Q: What does TPSS give for Fe4AsP (P4mm) (-1.2% biaxial strain in the (001) plane)?
A: The electronic DOS in a window of about ±0.4 eV centered on the Fermi energy is 0.936 states/eV per atom and the maximum spin magnetic moment on a single atom is 1.934 μB.

Task: estimate the HSE06@PBE result for magnesium metagermanate ilmenite (uniaxial strain ∥ [11-20]: +1.5%, transverse dimensions constant).
Answer: computed minimum direct energy gap 5.907 eV
In experiments on unstrained MgGeO3 (Pbca), the optical gap is 5.68 eV (polycrystal, 295 K, diffuse reflectance).

Task: estimate the MACE-MPA-0 (machine-learned potential) result for orthorhombic Mn-Co-Pd-Ni compound Mn2CoPdNi4 (Pmmm, orthorhombic).
Answer: Voigt–Reuss–Hill shear modulus 92.24 GPa, modulus of elasticity (Hill average) 235.5 GPa, VRH Poisson's ratio 0.276, isotropic aggregate VP 5.844 km s⁻¹, transverse elastic wave velocity in the polycrystal 3.249 km s⁻¹ and elastic-constant Debye temperature TD 469.0 K

Task: estimate the PBE0 result for trigonal Al3PAs2 (P3m1, trigonal) (ε_biax = -0.5% in the (0001) plane).
Answer: computed minimum direct energy gap 3.721 eV

Task: estimate the SevenNet-l3i5 (machine-learned potential) result for rhombohedral hafnium vanadium nitride Hf2V3N5 (R-3m, rhombohedral) (ε_biax = +0.8% in the (0001) plane).
Answer: E_strained − E_unstrained 1.234 meV/atom and avg. in-plane stress (+ = tension) 2.531 GPa

Task: estimate the DFT-PBEsol result for rhombohedral ordered Sc0.5Al0.5N (R-3m, rhombohedral) (ε_[11-20] = +2%, uniaxial) (remark: doubtful).
Answer: CBM effective mass 0.36 m₀

Task: estimate the DFT-PBEsol result for monoclinic ordered NaTa0.5Nb0.5O3 (Pm, monoclinic).
Answer: CBM effective mass 0.46 m₀

Q: What does DFT-PBE give for TiTa2NbN4 (P2/m)?
A: The electronic DOS in a window of about ±0.2 eV centered on the Fermi energy is 0.442 states/eV per atom.

Q: What does PET-OMat-S (machine-learned potential) give for monoclinic platinum palladium nickel germanide PtPd2NiGe4 (Pm, monoclinic) (ε_[100] = -0.5%, uniaxial)?
A: The mean atomic volume is 16.0 Å3/atom.

Task: estimate the DFT-PBE result for monoclinic ordered Sc0.375In0.25Al0.375N (Cm, monoclinic) ((010) in-plane biaxial strain of +2.25%, no out-of-plane cell relaxation) (remark: doubtful).
Answer: CBM effective mass 1.45 m₀

Task: estimate the WC result for trigonal manganese niobium phosphide MnNbP2 (P-3m1, trigonal).
Answer: electronic DOS in a window of about ±0.2 eV centered on the Fermi energy 0.556 states/eV per atom, average band velocity magnitude at EF 3.295 10⁵ m/s, spin polarisation in the vicinity of the Fermi level -4.30 % and maximum spin magnetic moment on a single atom 1.745 μB

Q: What does B3LYP give for tetragonal HfTeF2 (P4/mmm, tetragonal)?
A: The computed energy gap is 0.88 eV.

Task: estimate the DFT-PBE result for Ga7AlP2As6 (R3).
Answer: mean atomic volume 21.4 Å3/atom

Task: estimate the DFT-HSE06 result for hexagonal ordered Mg0.5Zn0.5O (P-6m2, hexagonal) (ε_biax = -1.5% in the (10-10) plane).
Answer: computed minimum direct energy gap 3.794 eV
In experiments on Mg0.5Zn0.5O (alloy, P63mc), the band gap is 4.5 eV (film).

Task: estimate the DFT-PBE result for monoclinic GeSi5 (Pm, monoclinic) (applied [010]–[001] shear of +2.4%).
Answer: computed energy gap 0.34 eV

Task: estimate the DFT (LDA) result for orthorhombic MoSeTe (Imm2, orthorhombic) (Imm2 configuration, 65% heteroatomic pairs).
Answer: computed energy gap 0.71 eV